DFT results

[AM05] Pd2Si [#194]: average volume per atom = 13.7 Å³ per atom; vs experiment: Pd2Si (P-62m): volume 13.94 Å³/atom (diffraction)
[PET-OMAD-S (machine-learned potential)] Tl6WO12 [#148]: average volume per atom = 13.6 Å³ per atom
[DFT-r2SCAN] MgPb3Sn2S6 [#156], -0.5% biaxial strain in the (0001) plane: average volume per atom = 24.3 Å³ per atom
[DFT (LDA)] Ba3GeO [#221]: average volume per atom = 29.0 Å³ per atom
[DFT-PBEsol] IrPdNi4Ge4Si2 [#107]: average volume per atom = 13.6 Å³ per atom
[PET-MAD-S 1.6 (machine-learned potential)] Ag2AlSbSe4 [#67]: average volume per atom = 22.3 Å³ per atom
[PET-OMat-S (machine-learned potential)] Ca3W2N6 [#139], +1% biaxial strain in the (001) plane: average volume per atom = 13.9 Å³ per atom
[HSE06+D3] C12H24N2Te2 [#2]: average volume per atom = 10.1 Å³ per atom
[DFT-r2SCAN] Cu2In3Sn [Cmmm]: average volume per atom = 21.3 Å³ per atom
[DFT-r2SCAN] K5AgO2Po [#123]: average volume per atom = 30.5 Å³ per atom
[optB88-vdW] SnSe [#166]: average volume per atom = 30.7 Å³ per atom; vs experiment: SnSe (Fm-3m): volume 27.27 Å³/atom (diffraction)
[vdW-DF3-opt2] PbCdSnTe3 [#156]: average volume per atom = 31.3 Å³ per atom
[DFT-PBEsol] ZrTa2Zn3 [P4/mmm]: average volume per atom = 16.2 Å³ per atom
[r2SCAN+rVV10] Ti2NbSiGe5 [C2]: average volume per atom = 15.5 Å³ per atom
[DFT-PBEsol] MgCd3Zn2O6 [#8]: average volume per atom = 13.9 Å³ per atom
[DFT-HSE06] ZrTi5C4 [#156]: average volume per atom = 12.7 Å³ per atom